copper monoxide (P4<sub>2</sub>/mmc, #131), neutral oxygen vacancy defect, 32-atom cell, Cu-rich | PBE | defect formation enthalpy ΔH<sub>f</sub>: 0.72 eV
MnFe2Co2 (C2/m), (001) surface, 4.4 Å film | PBEsol | specific surface energy: 2.96 J/m^2
WC-type niobium(III) nitride(11-20) surface, 4.4 Å film | PBE | mean nearest-neighbour distance: 2.112 angstrom | film thickness measured between the outermost atomic centers: 2.776 angstrom | shortest interatomic contact: 2.066 angstrom
alpha-quartz SiO2 (P3221) | HSE06@PBE | computed direct band gap: 7.987 eV [expt.: SiO2 (P42/mnm): optical gap = 8.75 eV (single crystal, 290 K, optical absorption threshold)]
rock-salt hafnium(III) nitride(001) surface (Fm-3m, #225), 9.1 Å film | PBEsol | work function Φ: 2.36 eV [expt.: HfN (Fm-3m): work function = 3.7 eV]
CoFeNi (I4mm, #107) | r2SCAN | total magnetic moment per atom: 1.77 μB/atom [expt.: Fe0.333Co0.333Ni0.333 (alloy, Fm-3m): saturation moment per atom = 1.702 μB (5 K, SQUID magnetometry)]
ordered Ga<sub>0.5</sub>Al<sub>0.5</sub>P(11-20) surface (P3m1, #156), 7.8 Å film | LDA | E<sub>vac</sub> − E<sub>VBM</sub>: 5.89 eV
PbSSeSn(11-20) surface (P3m1, #156), 4.1 Å film | PBE | conduction band minimum below the vacuum level: 3.51 eV